DFT results

r2SCAN+rVV10 run on tetragonal Bi2FeLa4 (space group I4/mmm) finished: unscreened plasma energy of the conduction electrons = 2.88 eV, minimum Drude plasma frequency over polarization directions = 2.52 eV, lowest plasmon excitation energy = 10.49 eV, fraction of incident sunlight absorbed by an opaque specimen = 54 %, luminous transmittance T_lum for a 10 nm thin film = 32 %, spectral width of the indefinite-permittivity range = 0.00 eV
DFT-r2SCAN run on tetragonal Fe4ZrCaSi4 (space group P4/mmm) finished: unscreened plasma energy of the conduction electrons = 3.18 eV, minimum Drude plasma frequency over polarization directions = 2.93 eV, lowest plasmon excitation energy = 17.72 eV, LSPR quality factor −ε′/ε″ (λ = 633 nm) = 0.01, fraction of incident sunlight absorbed by an opaque specimen = 46 %, luminous transmittance T_lum for a 10 nm thin film = 31 %
DFT-r2SCAN run on BaSrCaAu2 (space group C2/m) finished: unscreened plasma energy of the conduction electrons = 2.35 eV, minimum Drude plasma frequency over polarization directions = 2.13 eV, lowest plasmon excitation energy = 3.00 eV, optical transparency window width ΔE above the plasmon = 0.00 eV, LSPR quality factor −ε′/ε″ (λ = 633 nm) = 1.1, fraction of incident sunlight absorbed by an opaque specimen = 36 %
DFT-r2SCAN run on hexagonal SnRhTb (space group P-62m) finished: unscreened plasma energy of the conduction electrons = 3.41 eV, minimum Drude plasma frequency over polarization directions = 2.77 eV, lowest plasmon excitation energy = 14.77 eV, fraction of incident sunlight absorbed by an opaque specimen = 50 %, luminous transmittance T_lum for a 10 nm thin film = 23 %, spectral width of the indefinite-permittivity range = 0.00 eV
DFT-r2SCAN run on orthorhombic Au2Mg5Y (space group Immm) finished: unscreened plasma energy of the conduction electrons = 5.70 eV, minimum Drude plasma frequency over polarization directions = 5.56 eV, lowest plasmon excitation energy = 10.32 eV, LSPR quality factor −ε′/ε″ (λ = 633 nm) = 0.92, fraction of incident sunlight absorbed by an opaque specimen = 27 %, luminous transmittance T_lum for a 10 nm thin film = 28 %
DFT-r2SCAN run on orthorhombic Al3Cu2NiTiSc2 (space group Amm2) finished: unscreened plasma energy of the conduction electrons = 2.81 eV, minimum Drude plasma frequency over polarization directions = 1.31 eV, lowest plasmon excitation energy = 15.07 eV, LSPR quality factor −ε′/ε″ (λ = 633 nm) = 0.16, fraction of incident sunlight absorbed by an opaque specimen = 42 %, luminous transmittance T_lum for a 10 nm thin film = 24 %
DFT-r2SCAN run on LuNi5 (space group P6/mmm) finished: unscreened plasma energy of the conduction electrons = 4.59 eV, minimum Drude plasma frequency over polarization directions = 4.43 eV, lowest plasmon excitation energy = 8.71 eV, LSPR quality factor −ε′/ε″ (λ = 633 nm) = 0.30, fraction of incident sunlight absorbed by an opaque specimen = 35 %, luminous transmittance T_lum for a 10 nm thin film = 23 %
DFT-r2SCAN run on orthorhombic Zn10ScY (space group Pmmm) finished: unscreened plasma energy of the conduction electrons = 5.07 eV, minimum Drude plasma frequency over polarization directions = 4.78 eV, lowest plasmon excitation energy = 12.58 eV, fraction of incident sunlight absorbed by an opaque specimen = 42 %, luminous transmittance T_lum for a 10 nm thin film = 20 %, spectral width of the indefinite-permittivity range = 0.00 eV
DFT-r2SCAN run on monoclinic Pd3MgAs (space group C2/m) finished: unscreened plasma energy of the conduction electrons = 4.18 eV, minimum Drude plasma frequency over polarization directions = 3.25 eV, lowest plasmon excitation energy = 14.83 eV, LSPR quality factor −ε′/ε″ (λ = 633 nm) = 0.39, fraction of incident sunlight absorbed by an opaque specimen = 37 %, luminous transmittance T_lum for a 10 nm thin film = 25 %
DFT-r2SCAN run on cubic AuLi2Ge (space group F-43m) finished: unscreened plasma energy of the conduction electrons = 6.84 eV, lowest plasmon excitation energy = 2.39 eV, optical transparency window width ΔE above the plasmon = 0.00 eV, LSPR quality factor −ε′/ε″ (λ = 633 nm) = 2.7, fraction of incident sunlight absorbed by an opaque specimen = 31 %, luminous transmittance T_lum for a 10 nm thin film = 78 %
DFT-r2SCAN run on half-Heusler MnNiSb (space group F-43m) finished: unscreened plasma energy of the conduction electrons = 5.37 eV, lowest plasmon excitation energy = 1.37 eV, optical transparency window width ΔE above the plasmon = 0.00 eV, fraction of incident sunlight absorbed by an opaque specimen = 50 %, luminous transmittance T_lum for a 10 nm thin film = 35 %, mean interband ε″ (800–2500 nm) = 6.4 [observed: MnNiSb (F-43m): plasma energy 4.46 eV (film, 300 K, IR reflectance)]
DFT-r2SCAN run on orthorhombic ZnLa2Ge3 (space group Fmmm) finished: unscreened plasma energy of the conduction electrons = 3.07 eV, minimum Drude plasma frequency over polarization directions = 2.30 eV, lowest plasmon excitation energy = 13.71 eV, LSPR quality factor −ε′/ε″ (λ = 633 nm) = 0.10, fraction of incident sunlight absorbed by an opaque specimen = 44 %, luminous transmittance T_lum for a 10 nm thin film = 32 %